First-principles data

compound	symmetry	system	theory	remark	top optical phonon [cm-1]	measured
BaSi<sub>2</sub>	P4<sub>3</sub>32, No. 212	-1.2% biaxial strain in the (001) plane	PET-OMat-S (machine-learned potential)	without LO-TO splitting	339	BaSi2 (orthorhombic, Pnma): highest zone-centre phonon 486 cm⁻¹ (film, Raman microscopy)
ordered Sn<sub>0.25</sub>Ge<sub>0.75</sub>Se<sub>0.25</sub>Te<sub>0.75</sub>	Pm, No. 6	-	r2SCAN+rVV10	without LO-TO splitting	215	-
infinite-layer CaCuO<sub>2</sub>	-	-	PET-MAD-S 1.6 (machine-learned potential)	without LO-TO splitting	594	CaCuO2 (infinite-layer, P4/mmm): highest zone-centre phonon 573 cm⁻¹ (film, 300 K, infrared reflectivity)
PdGeS<sub>4</sub>	C2/m, No. 12	-	r2SCAN+D3(BJ)	without LO-TO splitting	362	-
Y3PtNi2	P4/mmm	-	HSE03	without LO-TO splitting	178	-
Sc<sub>2</sub>AlN<sub>3</sub>	C2/m, No. 12	+0.75% shear strain between [010] and [100]	HSE06	without LO-TO splitting	779	-
ordered Sn<sub>0.2</sub>Ge<sub>0.8</sub>	R3m, No. 160	+0.8% uniaxial strain along [0001]	r2SCAN	without LO-TO splitting	278	-
ordered LiIn<sub>0.5</sub>Ga<sub>0.5</sub>Se<sub>2</sub>	I-4, No. 82	-	HSE06	without LO-TO splitting	346	-
ordered Ta<sub>0.5</sub>Nb<sub>0.5</sub>Ru<sub>3</sub>	P4/mmm, No. 123	-	PBEsol	without LO-TO splitting	209	-
Li4AgCl5	R3m	-2% uniaxial strain along [1-100]	PBEsol	without LO-TO splitting	421	-
Sc<sub>2</sub>Se<sub>3</sub>	Pnma, No. 62	+1.5% biaxial strain in the (001) plane	r2SCAN	without LO-TO splitting	272	-
L12 Pd<sub>3</sub>Sn	Pm-3m, No. 221	+1.5% biaxial strain in the (111) plane	r2SCAN	without LO-TO splitting	195	-
BaZnIn<sub>3</sub>	I-4m2, No. 119	-	HSE06	without LO-TO splitting	153	-
RbPBr<sub>6</sub>	C2/m, No. 12	-1.5% biaxial strain in the (001) plane	HSE06	without LO-TO splitting	381	-
BaNbP<sub>2</sub>O<sub>8</sub>	C2/m, No. 12	-	MACE-MPA-0 (machine-learned potential)	without LO-TO splitting	1103	-
CaMgGa<sub>2</sub>Al	I-4m2, No. 119	-	MACE-MPA-0 (machine-learned potential)	without LO-TO splitting	247	-
cubic CsCdCl<sub>3</sub>	-	+4.5% biaxial strain in the (001) plane, other dimensions held	BLYP	without LO-TO splitting	181	-
ordered Mg<sub>0.5</sub>Zn<sub>0.5</sub>S<sub>0.5</sub>Se<sub>0.5</sub>	P-4m2, No. 115	+1% biaxial strain in the (001) plane	r2SCAN+D4	without LO-TO splitting	382	-
Nb<sub>2</sub>Ni	Fmmm, No. 69	-	PBEsol	without LO-TO splitting	236	-
RhZnCu<sub>4</sub>	F-43m, No. 216	-	PET-MAD-S 1.6 (machine-learned potential)	without LO-TO splitting	388	-
NbSbP2O10	No. 99	+1.6% biaxial strain in the (001) plane	r2SCAN+D3(BJ)-ATM	without LO-TO splitting	1135	-
CuAgHgSnS<sub>4</sub>	I-4, No. 82	-	LDA	without LO-TO splitting	334	-
Hf<sub>2</sub>ZrTa<sub>3</sub>Mn<sub>6</sub>	Cmmm, No. 65	-	r2SCAN	without LO-TO splitting	280	-
InGa2Zn	R-3m	-	PET-MAD-S 1.6 (machine-learned potential)	without LO-TO splitting	195	-
Ga2Al2N3As	P3m1	at 10 GPa	HSE06	without LO-TO splitting	755	-
PtTeBr<sub>2</sub>	P2<sub>1</sub>/m, No. 11	-	r2SCAN+rVV10	without LO-TO splitting	221	-
RbK4CuO2Te	P4/mmm	on the lattice of RbK4CuO2Se	r2SCAN	without LO-TO splitting	652	-
Zn<sub>2</sub>SiO<sub>4</sub> phase III	-	+3% shear strain between [001] and [010]	HSE06	without LO-TO splitting	1035	-
ScZrW4	F-43m	-1.5% biaxial strain in the (111) plane	PET-OMAD-S (machine-learned potential)	without LO-TO splitting	272	-
CuSnAsSe	R3m, No. 160	-	r2SCAN	without LO-TO splitting	243	-
TiTa<sub>2</sub>C<sub>2</sub>	Immm, No. 71	-	HSE06	without LO-TO splitting	677	-
Zn<sub>2</sub>HfO<sub>4</sub>	C2/m, No. 12	-	PBEsol	without LO-TO splitting	723	-